Sc<sub>6</sub>InSnC<sub>2</sub> (Fm-3m), -1% uniaxial deformation along [110] by MACE-MPA-0 (machine-learned potential) => V/N 18 A^3/atom
MgTi2O4 (Fd-3m), -1.6% biaxial strain in the (001) plane by GGA-PBEsol => V/N 11 A^3/atom
half-Heusler MgNiBi by r²SCAN => V/N 20 A^3/atom
TiO<sub>2</sub> (Fd-3m), -0.8% uniaxial deformation along [001] by Buckingham (force field) => V/N 25 A^3/atom; vs expt.: unstrained TiO2 (P42/mnm): volume 10.39 Å³/atom (300 K, diffraction)
MoAg (Pm-3m) by LDA => V/N 16 A^3/atom
TiNbCl6 (Fm-3m), at 2 GPa by GGA-PBE => V/N 27 A^3/atom
AlCu (R-3m), +1.6% (10-10) biaxial strain by GGA-PBE => V/N 14 A^3/atom; vs expt.: unstrained AlCu (C2/m): volume 14.03 Å³/atom (diffraction)
KAuO<sub>2</sub> (Cmcm) by GGA-PBEsol => V/N 19 A^3/atom; vs expt.: KAuO2 (Pmmm): volume 15.75 Å³/atom (diffraction)
ordered Ge<sub>0.25</sub>Si<sub>0.75</sub>O<sub>2</sub> (Immm) by GGA-PBE => V/N 8 A^3/atom
TaFeAl10 (P312) by PET-OMat-S (machine-learned potential) => V/N 15 A^3/atom
Ba<sub>2</sub>LiScO<sub>4</sub> (P4/mmm), -1% (001) biaxial strain by MACE-MPA-0 (machine-learned potential) => V/N 17 A^3/atom
CuZnH<sub>2</sub> (P4/mmm) by PET-OMAD-S (machine-learned potential) => V/N 8 A^3/atom
IrO2 (P42/mnm), -0.8% uniaxial strain along [100] by PET-MAD-S 1.6 (machine-learned potential) => V/N 11 A^3/atom; vs expt.: unstrained IrO2 (P42/mnm): volume 10.68 Å³/atom (diffraction)
NaLa<sub>2</sub>VO<sub>6</sub> (C2/m) by PBE+U => V/N 15 A^3/atom
SrCd<sub>2</sub>O<sub>3</sub> (Cmmm) by GGA-PBEsol => V/N 16 A^3/atom
HfZr<sub>3</sub>Ti<sub>2</sub>N<sub>6</sub> (Cm), +0.5% (001) biaxial strain by GGA-PBEsol => V/N 11 A^3/atom
AgBS<sub>2</sub> (I-42d) by RPBE => V/N 17 A^3/atom
LaCrTeO<sub>6</sub> (P-31m) by r²SCAN => V/N 14 A^3/atom
cubic MoC (Fm-3m) by r²SCAN => V/N 10 A^3/atom
SiMo4Ge7 (Pm), +1% biaxial strain in the (001) plane by r²SCAN => V/N 16 A^3/atom
CeSn<sub>3</sub> (Pm-3m) by PET-OMat-S (machine-learned potential) => V/N 26 A^3/atom; vs expt.: volume 26.14 Å³/atom (diffraction)
Cd4S3Se (P3m1), at 4 GPa by PET-OMat-S (machine-learned potential) => V/N 25 A^3/atom
ordered Hf<sub>0.5</sub>Zr<sub>0.5</sub>S<sub>2</sub> (P2/m), -2% (100) biaxial strain by PBE+D3(BJ) => V/N 21 A^3/atom
C15 HfZn2 (Fd-3m) by GGA-PBE => V/N 17 A^3/atom; vs expt.: volume 16.34 Å³/atom (diffraction)
Li<sub>3</sub>SeS<sub>2</sub> (P4/mmm), P = 20 GPa by PET-OMat-S (machine-learned potential) => V/N 12 A^3/atom
Cu<sub>2</sub>SnTe<sub>3</sub> (Cc) by MACE-MPA-0 (machine-learned potential) => V/N 29 A^3/atom
Mn<sub>2</sub>Fe<sub>3</sub>CoNi<sub>4</sub> (P4mm) by MACE-MPA-0 (machine-learned potential) => V/N 11 A^3/atom
ordered WS<sub>0.5</sub>Se<sub>1.5</sub> (P3m1) by PBE+D3(BJ) => V/N 19 A^3/atom
Al4PN3 (P-43m) by PET-OMAD-S (machine-learned potential) => V/N 13 A^3/atom
Al<sub>12</sub>P<sub>6</sub>BiSb<sub>4</sub>As (Cm) by GGA-PBEsol => V/N 24 A^3/atom
Ta<sub>4</sub>NbHfC<sub>4</sub> (C2/m) by PET-OMat-S (machine-learned potential) => V/N 13 A^3/atom
Cd<sub>6</sub>S<sub>5</sub>Se (C2/m) by GGA-PBE => V/N 21 A^3/atom